At the PBEsol+DMFT level, Ba$_{2}$ZrTiN$_{4}$ [I-4] shows a maximum long-time d-shell magnetic moment in the paramagnetic phase of 0.047 μB and a largest instantaneous d-shell magnetic moment of 1.368 μB. According to LDA, Ca4MgAg [P4/mmm] has a formation energy per atom of -0.1 eV per atom. When unstrained AgInSe2 (I-42d) is measured, the highest zone-centre phonon is 219 cm⁻¹ (single crystal, polarised far-infrared reflectivity at room temperature). According to PET-OMAD-S (machine-learned potential), AgInSe2 [R-3m] (+0.75% uniaxial strain along [1-100]) (remark: without LO-TO splitting) has a highest phonon wavenumber at q = 0 (without LO–TO splitting) of 157 1/cm. At the PBEsol level, VRu$_{3}$B [Pm-3m] shows a bulk modulus K of 278 GPa. At the PBEsol level, Al$_{3}$BN$_{2}$P$_{2}$ [Pm] shows a theoretical electronic band gap of 0.0 eV. When ZnAs2 (P21/c) is measured, the band gap is 1.05 eV (a direct gap, at an unstated temperature, from exciton absorption spectra). According to B1WC, ZnAs$_{2}$ [I4$_{1}$22] has a theoretical electronic band gap of 1.1 eV. According to HSE06, TaPtCu [P-6m2] has an elastic constant C$_{13}$ of 99.82 GPa, an elastic constant C$_{33}$ of 510.8 GPa, an elastic constant C$_{44}$ of 44.69 GPa, a Poisson's ratio (Hill) of 0.346, a longitudinal sound speed in the polycrystalline material of 4.558 km/s and a transverse sound velocity v$_{t}$ of the polycrystalline aggregate of 2.209 km/s. At the MACE-MPA-0 (machine-learned potential) level, LaYMn$_{2}$Os$_{2}$P$_{4}$ [C222] shows a mean atomic volume of 16 Å³ per atom. At the r²SCAN level, Sc$_{2}$YN$_{3}$ [P-3m1] shows a mass density of 4.883 g cm⁻³, a mean distance to the closest neighbouring atom of 2.307 Å, a cell length a of 3.284 Å, a cell length c of 8.042 Å and an average of the 6 shortest interatomic distances from the Y site of 2.384 Å. At the MACE-MPA-0 (machine-learned potential) level, Zr$_{2}$PdNi$_{3}$Al$_{2}$ [P3m1] shows an elastic constant C$_{44}$ of 62.25 GPa, a Poisson's ratio (Hill) of 0.310, a longitudinal sound speed in the polycrystalline material of 5.764 km/s, a transverse sound velocity v$_{t}$ of the polycrystalline aggregate of 3.027 km/s and a Debye temperature Θ$_{D}$ from the average sound velocity of 405.1 K. According to r²SCAN, Al$_{4}$PAs$_{2}$Sb [P-4m2] has a formation energy per atom of -0.5 eV per atom. At the r²SCAN level, MnGe$_{4}$ [Im-3m] shows a mean atomic volume of 19 Å³ per atom. According to PBEsol, Ca$_{3}$InO [Pm-3m] has a mass density of 3.720 g cm⁻³, a mean distance to the closest neighbouring atom of 2.610 Å, a cell length a of 4.821 Å and an average of the 2 shortest interatomic distances from the Ca site of 2.411 Å. According to AM05, Ti$_{3}$Ir$_{2}$Pt [P4/mmm] has a mean atomic volume of 15 Å³ per atom. According to PBEsol, Mg$_{2}$HfIn [P4/mmm] has a D(E) averaged from about 0.2 eV below to about 0.2 eV above E$_{F}$ of 0.444 states/eV per atom, an average electron speed at the Fermi level of 5.053 10⁵ m/s, a G$_{VRH}$ of 46.94 GPa, a Hill Young's modulus E$_{H}$ of 115.9 GPa, an elastic constant C$_{11}$ of 117.6 GPa and an elastic constant C$_{12}$ of 68.54 GPa. At the HSE06 level, In$_{2}$AlSb$_{3}$ [P3m1] shows a mean atomic volume of 33 Å³ per atom. According to r²SCAN, TaSiC2 [R3m] has a mass density of 7.876 g cm⁻³, a mean distance to the closest neighbouring atom of 1.961 Å, a cell length a of 3.203 Å and an average of the 4 shortest interatomic distances from the Ta site of 2.079 Å. At the r²SCAN level, Na$_{2}$NiZnO$_{4}$ [P2/m] (under uniaxial strain of -1.2% in the [100] direction) shows a distance from nickel to the furthest atom in its first coordination sphere of 1.927 Å and an average transverse strain of 0.296 %. According to r²SCAN, D022 VNi$_{3}$ (+2.25% shear deformation between [100] and [001]) (remark: without LO-TO splitting) has a highest phonon wavenumber at q = 0 (without LO–TO splitting) of 279 1/cm. At the PBEsol level, InGa$_{2}$AsSb$_{2}$ [P3m1] (-4.5% (10-10) biaxial strain) shows a frequency of the lowest Γ-point optical mode (negative values denote imaginary frequencies) of 24.99 1/cm. At the r²SCAN level, RbGaBrCl$_{2}$ [P1] shows a formation energy per atom of -1.7 eV per atom. According to HSE06, Li$_{2}$CdGeSe$_{2}$Te$_{2}$ [C2] (remark: doubtful: it includes the strain energy of another functional's geometry) has a formation energy per atom of -0.7 eV per atom. At the r2SCAN+rVV10 level, Cu4Fe2SiGeS8 [Pm] (remark: doubtful) shows a directional harmonic mean hole mass ⟨1/m$_{h}$*⟩⁻¹ of 1.518 m_e. According to r²SCAN, CuSn4 [Ccce] (remark: without LO-TO splitting) has a highest phonon wavenumber at q = 0 (without LO–TO splitting) of 150 1/cm.